Computed values

Task: estimate the PET-OMAD-S (machine-learned potential) result for LuPtP (space group P-6m2) (remark: without LO-TO splitting).
Answer: highest optical phonon frequency at Γ 330 1/cm

Task: estimate the rVV10 result for HfZr4S3Se7 (space group P3m1) (+1% uniaxial strain along [11-20]) (remark: without LO-TO splitting).
Answer: highest optical phonon frequency at Γ 302 1/cm

Q: What does PET-MAD-S 1.6+D3(BJ) (machine-learned potential) give for LuHAt₂ (space group No. 194) (remark: without LO-TO splitting)?
A: The highest optical phonon frequency at Γ is 892 1/cm.

Task: estimate the PBEsol result for CaAlAsO (space group No. 186) (remark: without LO-TO splitting).
Answer: highest optical phonon frequency at Γ 769 1/cm

Q: What does PBEsol+D3(BJ) give for Mg2Al2Se5 (space group P-3m1) (remark: without LO-TO splitting)?
A: The highest optical phonon frequency at Γ is 480 1/cm.

Q: What does PET-OMat-S (machine-learned potential) give for CaMgZn₂Al (space group No. 119) (-0.75% biaxial strain in the (001) plane) (remark: without LO-TO splitting)?
A: The highest optical phonon frequency at Γ is 273 1/cm.

Q: What does PET-OMAD-S (machine-learned potential) give for In₂AlSb₃ (space group No. 8) (remark: without LO-TO splitting)?
A: The highest optical phonon frequency at Γ is 227 1/cm.

Task: estimate the PBEsol result for RbNa₂H₃ (space group No. 71) (+1.5% uniaxial strain along [001]) (remark: without LO-TO splitting).
Answer: highest optical phonon frequency at Γ 853 1/cm

Q: What does r2SCAN give for AgCuMgSnTe₄ (space group No. 82) (+1% uniaxial strain along [001]) (remark: without LO-TO splitting)?
A: The highest optical phonon frequency at Γ is 255 1/cm.

Task: estimate the PBEsol result for AuGeAs₂ (space group No. 12) (at 20 GPa) (remark: without LO-TO splitting).
Answer: highest optical phonon frequency at Γ 246 1/cm

Q: What does r2SCAN give for LaNi₄In (space group No. 216) (remark: without LO-TO splitting)?
A: The highest optical phonon frequency at Γ is 253 1/cm.

Task: estimate the HSE06 result for MoNiCu (space group No. 107) (remark: without LO-TO splitting).
Answer: highest optical phonon frequency at Γ 252 1/cm

Task: estimate the PET-OMat-S (machine-learned potential) result for Cu₃ZnGa₂ (space group No. 123) (remark: without LO-TO splitting).
Answer: highest optical phonon frequency at Γ 185 1/cm

Task: estimate the r2SCAN+rVV10 result for ZrHf₂SSe₅ (space group No. 156) (-1.5% uniaxial strain along [11-20], other dimensions held) (remark: without LO-TO splitting).
Answer: highest optical phonon frequency at Γ 325 1/cm

Q: What does r2SCAN give for Mg₂LaCdP₃ (space group No. 194) (remark: without LO-TO splitting)?
A: The highest optical phonon frequency at Γ is 413 1/cm.

Q: What does PBEsol give for magnesium aluminate spinel (space group No. 227) (remark: without LO-TO splitting)?
A: The highest optical phonon frequency at Γ is 746 1/cm.
Experimentally, it has a highest zone-centre phonon of 768 cm⁻¹ (cubic spinel, single crystal, confocal Raman).